{"compound": "CuSb₃Zr₂", "space_group": "P4̄m2", "method": "GGA-PBEsol", "lattice constant a [Å]": 3.878, "lattice parameter c [Å]": 8.552, "expt.": "a = 3.94 Å (powder X-ray diffraction)"}
{"compound": "HfN₃Ti₂", "space_group": "P4/nmm", "method": "r²SCAN", "lattice constant a [Å]": 3.079, "lattice parameter c [Å]": 13.05}
{"compound": "SrCuNiP2", "space_group": "I-4m2", "system": "Zn substituting for Ni, 1 in 5", "method": "r²SCAN", "lattice constant a [Å]": 4.071, "lattice parameter c [Å]": 9.755, "⟨d_NN⟩ (dopant site, 4-fold coordination) [Å]": 2.457, "volume change per atom [%]": 2.143}
{"compound": "CoCr₃Nb₂", "space_group": "R3̄m", "system": "Cu_Co center, 1 out of 4", "method": "r²SCAN", "lattice constant a [Å]": 4.744, "lattice parameter c [Å]": 12.41, "⟨d_NN⟩ (dopant site, 6-fold coordination) [Å]": 2.500, "volume change per atom [%]": 0.444}
{"compound": "AlCoPtTi", "space_group": "R3m", "method": "GGA-PBEsol", "lattice constant a [Å]": 4.256, "lattice parameter c [Å]": 10.41}
{"compound": "AsLi₃SSe₃", "space_group": "Cm", "method": "HSE", "lattice constant a [Å]": 8.270, "b-axis length [Å]": 8.296, "lattice parameter c [Å]": 6.715, "ρ [g cm⁻³]": 3.298, "mean NN distance [Å]": 2.329, "average bond length from As to its 4 closest atoms [Å]": 2.285}
{"compound": "Pb₃S₂Se", "space_group": "C2/c", "system": "Sb_Se center, 1 out of 6", "method": "r²SCAN", "lattice constant a [Å]": 7.397, "b-axis length [Å]": 12.86, "lattice parameter c [Å]": 7.427, "⟨d_NN⟩ (dopant site, 6-fold coordination) [Å]": 3.091, "volume change per atom [%]": 0.178}
{"compound": "Y4Sc3InN8", "space_group": "Imm2", "system": "La substituting for Y (site 2 of 4), 1 in 8", "method": "r²SCAN", "lattice constant a [Å]": 4.787, "b-axis length [Å]": 4.782, "lattice parameter c [Å]": 19.03, "⟨d_NN⟩ (dopant site, 6-fold coordination) [Å]": 2.468, "volume change per atom [%]": 2.537}
{"compound": "In2GaSb3", "space_group": "P3m1", "system": "Hg substituting for Ga (site 1 of 2), 1 in 8", "method": "r²SCAN", "lattice constant a [Å]": 4.532, "lattice parameter c [Å]": 22.46, "⟨d_NN⟩ (dopant site, 4-fold coordination) [Å]": 2.802, "volume change per atom [%]": 0.447}
{"compound": "Nb₁₄SnZn", "space_group": "P4/mmm", "method": "r²SCAN", "lattice constant a [Å]": 6.625, "lattice parameter c [Å]": 6.580}
{"compound": "spinel zinc gallate", "space_group": "Fd3̄m", "method": "HSE", "lattice constant a [Å]": 8.336, "expt.": "a = 8.34 Å (H1_1 (spinel type), diffraction)"}
{"compound": "Fe₂NiSn₃", "space_group": "Cmmm", "method": "GGA-PBEsol", "lattice constant a [Å]": 5.152, "b-axis length [Å]": 9.181, "lattice parameter c [Å]": 4.291, "ρ [g cm⁻³]": 8.616, "mean NN distance [Å]": 2.590, "average bond length from Ni to its 10 closest atoms [Å]": 2.621}